{"compound": "SiTeO5", "space_group": "C2/c", "method": "HSE", "calculated Eg^dir [eV]": 4.21}
{"compound": "wolframite-type ScTaO₄", "system": "Sc-site Mg", "method": "derived from HSE06, and from the study of a defect (r2SCAN, against HSE06's band edges, with one trapped carrier's self-interaction removed)", "impurity acceptor level depth, measured from the closest band edge [eV]": 1.03}
{"compound": "MgAl₄SiAs₆", "space_group": "I4̄2d", "method": "r²SCAN", "net spin moment [μ_B/atom]": 0.0}
{"compound": "Tm2O2S", "space_group": "P-3m1", "method": "r2SCAN+rVV10", "V/N [Å^3/atom]": 15, "measured": "volume = 15.83 Å³/atom (diffraction)"}